First-principles data

formula & symmetry & functional & remark & result & experiment \\
\hline
CoPt3Ni2Cu2Al8 & I4mm & r²SCAN & - & density 8.769 g/cm³; mean distance to the nearest neighbour 2.528 Å; lattice constant a 4.153 Å; lattice constant c 24.25 Å; mean distance from Co to its 8 nearest neighbours 2.571 Å; mean distance from Pt to its 8 nearest neighbours 2.631 Å & - \\
monoclinic Pb$_{3}$GeSe$_{6}$ & Pm & rev-vdW-DF2 & - & density 7.051 g/cm³; mean distance to the nearest neighbour 2.681 Å; lattice constant a 7.666 Å; lattice constant b 4.210 Å; lattice constant c 9.227 Å; β of the conventional cell 112.5 ° & - \\
monoclinic Sc$_{4}$Ga$_{2}$Ge$_{3}$O$_{15}$ & Cc & r²SCAN & - & density 4.432 g/cm³; mean distance to the nearest neighbour 1.850 Å; lattice constant a 10.78 Å; lattice constant b 10.26 Å; lattice constant c 10.55 Å; β of the conventional cell 93.22 ° & - \\
TaSn3TeS5Se2 & Pm & r2SCAN+rVV10 & - & density 5.452 g/cm³; mean distance to the nearest neighbour 2.570 Å; lattice constant a 6.534 Å; lattice constant b 3.712 Å; lattice constant c 12.34 Å; β of the conventional cell 90.40 ° & - \\
cubic BaGe$_{2}$ (barium digermanide) & P4$_{3}$32 & HSE & - & density 5.623 g/cm³; mean distance to the nearest neighbour 2.843 Å; lattice constant a 6.937 Å; mean distance from Ge to its 3 nearest neighbours 2.553 Å & a = 6.88 Å (cubic SrSi2 type); BaGe2 (orthorhombic BaSi2 type, Pnma): density 5.14 g/cm³ \\
monoclinic La$_{4}$PtAu$_{3}$Ge$_{8}$ & Cm & r²SCAN & - & density 9.106 g/cm³; mean distance to the nearest neighbour 2.677 Å; lattice constant a 8.953 Å; lattice constant b 8.922 Å; lattice constant c 9.067 Å; β of the conventional cell 104.5 ° & - \\
monoclinic Fe$_{2}$PdPtTe$_{8}$ & C2/m & GGA-PBEsol & - & density 8.614 g/cm³; mean distance to the nearest neighbour 2.556 Å; lattice constant a 10.62 Å; lattice constant b 7.684 Å; lattice constant c 8.532 Å; β of the conventional cell 127.5 ° & - \\
DyNbO4 & C2/c & GGA-PBEsol & - & density 7.285 g/cm³; mean distance to the nearest neighbour 1.954 Å; lattice constant a 7.001 Å; lattice constant b 10.92 Å; lattice constant c 5.058 Å; β of the conventional cell 131.1 ° & b = 11 Å (diffraction, on the paper's own axes) \\
orthorhombic ordered Hf$_{0.25}$Zr$_{1.75}$N$_{2}$O & Imm2 & HSE & - & density 4.693 g/cm³; mean distance to the nearest neighbour 2.030 Å; lattice constant a 5.653 Å; lattice constant b 11.30 Å; lattice constant c 11.00 Å; mean distance from Hf to its 5 nearest neighbours 2.102 Å & - \\
tetragonal AgCuGa$_{2}$Se$_{4}$ & I$\bar{4}$ & HSE & - & density 5.508 g/cm³; mean distance to the nearest neighbour 2.457 Å; lattice constant a 5.822 Å; lattice constant c 11.15 Å; mean distance from Se to its 4 nearest neighbours 2.489 Å & - \\
monoclinic ordered Zr$_{0.5}$Ti$_{0.5}$PtSe$_{3}$Te & Cm & r2SCAN+D3(BJ) & - & density 7.306 g/cm³; mean distance to the nearest neighbour 2.593 Å; lattice constant a 24.06 Å; lattice constant b 3.775 Å; lattice constant c 6.542 Å; β of the conventional cell 105.7 ° & - \\
orthorhombic KNaO & Cmmm & HSE & - & density 2.074 g/cm³; mean distance to the nearest neighbour 2.386 Å; mean distance from K to its 3 nearest neighbours 2.633 Å; mean distance from Na to its 3 nearest neighbours 2.333 Å & - \\
Fe2Co4PdPt5 & Cm & GGA-PBEsol & - & density 15.01 g/cm³; mean distance to the nearest neighbour 2.502 Å; lattice constant a 25.80 Å; lattice constant b 2.675 Å; lattice constant c 4.651 Å; β of the conventional cell 99.85 ° & - \\
Fe2CoAuN & P4/mmm & GGA-PBEsol & - & density 11.49 g/cm³; mean distance to the nearest neighbour 2.059 Å; mean distance from Co to its 2 nearest neighbours 1.898 Å; mean distance from Fe to its 2 nearest neighbours 1.906 Å & - \\
tetragonal Cs$_{2}$WOCl$_{5}$ & I4mm & r²SCAN & - & density 3.980 g/cm³; mean distance to the nearest neighbour 2.525 Å; lattice constant a 7.137 Å; lattice constant c 10.53 Å; mean distance from Cl to its nearest neighbour 2.427 Å & - \\
tetragonal LaCeNi$_{2}$Bi$_{2}$ & P$\bar{4}$m2 & GGA-PBEsol & - & density 9.559 g/cm³; mean distance to the nearest neighbour 2.826 Å; mean distance from La to its 4 nearest neighbours 2.896 Å; mean distance from Ce to its 4 nearest neighbours 2.792 Å & - \\
cubic ZrSc$_{3}$Co$_{8}$Al$_{4}$ & Pm$\bar{3}$m & r²SCAN & - & density 6.220 g/cm³; mean distance to the nearest neighbour 2.540 Å; lattice constant a 5.991 Å; mean distance from Zr to its 8 nearest neighbours 2.705 Å; mean distance from Sc to its 8 nearest neighbours 2.633 Å & - \\
Ba3SrPd4Te4 & C2 & HSE & - & density 6.877 g/cm³; mean distance to the nearest neighbour 2.958 Å; lattice constant a 6.521 Å; lattice constant b 16.31 Å; lattice constant c 6.518 Å; β of the conventional cell 90.24 ° & - \\
Mn3Fe3Sn2 & Pm & GGA-PBEsol & - & density 8.988 g/cm³; mean distance to the nearest neighbour 2.485 Å; lattice constant a 5.366 Å; lattice constant b 4.208 Å; lattice constant c 5.367 Å; β of the conventional cell 119.7 ° & - \\
monoclinic AlGa$_{5}$P$_{2}$As$_{4}$ & C2/m & r²SCAN & - & density 5.623 g/cm³; mean distance to the nearest neighbour 2.577 Å; lattice constant a 6.394 Å; lattice constant b 11.27 Å; lattice constant c 6.429 Å; β of the conventional cell 110.0 ° & - \\
HfZrSe4 & Pc & r²SCAN & - & density 7.026 g/cm³; mean distance to the nearest neighbour 2.647 Å; lattice constant a 6.470 Å; lattice constant b 6.388 Å; lattice constant c 6.697 Å; β of the conventional cell 90.21 ° & - \\
trigonal KMgSbBr$_{6}$ & P312 & HSE & - & density 3.433 g/cm³; mean distance to the nearest neighbour 2.777 Å; lattice constant a 7.116 Å; lattice constant c 7.332 Å; mean distance from Br to its 2 nearest neighbours 2.751 Å & - \\
In3Bi3SeS7 & Cm & r²SCAN & - & density 5.533 g/cm³; mean distance to the nearest neighbour 2.651 Å; lattice constant a 13.95 Å; lattice constant b 8.206 Å; lattice constant c 8.096 Å; β of the conventional cell 124.3 ° & - \\
tetragonal Ba$_{2}$LaRuS$_{5}$O & I4mm & r²SCAN & not the ground state & density 4.685 g/cm³; mean distance to the nearest neighbour 2.460 Å; lattice constant a 7.280 Å; lattice constant c 9.240 Å; mean distance from O to its nearest neighbour 1.986 Å; mean distance from S to its nearest neighbour 2.362 Å & - \\
orthorhombic Zr$_{2}$Nb$_{3}$MoN$_{6}$ & Amm2 & r²SCAN & - & density 8.089 g/cm³; mean distance to the nearest neighbour 2.191 Å; lattice constant a 5.590 Å; lattice constant b 3.014 Å; lattice constant c 15.62 Å; mean distance from Zr to its 6 nearest neighbours 2.279 Å & - \\
tetragonal Zn$_{2}$GeSe$_{4}$ & I$\bar{4}$2d & HSE & - & density 5.115 g/cm³; mean distance to the nearest neighbour 2.397 Å; lattice constant a 8.833 Å; lattice constant c 8.642 Å; mean distance from Ge to its 4 nearest neighbours 2.372 Å & - \\
triclinic Ta$_{4}$HfV$_{3}$C$_{6}$ & P1 & r²SCAN & - & density 11.31 g/cm³; mean distance to the nearest neighbour 2.086 Å; lattice constant a 5.384 Å; lattice constant b 6.142 Å; lattice constant c 6.143 Å; mean distance from V to its 4 nearest neighbours 2.070 Å & - \\
orthorhombic TiRh$_{3}$Au$_{5}$ & Imm2 & r²SCAN & - & density 15.49 g/cm³; mean distance to the nearest neighbour 2.711 Å; lattice constant a 3.791 Å; lattice constant b 8.769 Å; lattice constant c 8.651 Å; mean distance from Rh to its 12 nearest neighbours 2.828 Å & - \\
Ta3NbS10 & P1 & r²SCAN & - & density 5.124 g/cm³; mean distance to the nearest neighbour 2.292 Å; lattice constant a 6.273 Å; lattice constant b 6.775 Å; lattice constant c 8.205 Å; mean distance from Ta to its 6 nearest neighbours 2.495 Å & - \\
rhombohedral Pd$_{4}$Co$_{3}$CuO$_{8}$ & R$\bar{3}$m & r²SCAN & - & density 7.881 g/cm³; mean distance to the nearest neighbour 1.925 Å; lattice constant a 5.703 Å; lattice constant c 17.82 Å; mean distance from Co to its 6 nearest neighbours 1.899 Å; mean distance from Cu to its 6 nearest neighbours 1.966 Å & - \\
Y3As2PO12 & C222 & HSE & - & density 2.691 g/cm³; mean distance to the nearest neighbour 1.708 Å; lattice constant a 5.945 Å; lattice constant b 10.07 Å; lattice constant c 13.19 Å; mean distance from P to its 4 nearest neighbours 1.531 Å & - \\
TaMo3Se8 & Pmm2 & r2SCAN+D3(BJ) & - & density 7.318 g/cm³; mean distance to the nearest neighbour 2.538 Å; lattice constant a 3.344 Å; lattice constant b 12.89 Å; lattice constant c 5.796 Å; mean distance from Mo to its 6 nearest neighbours 2.536 Å & - \\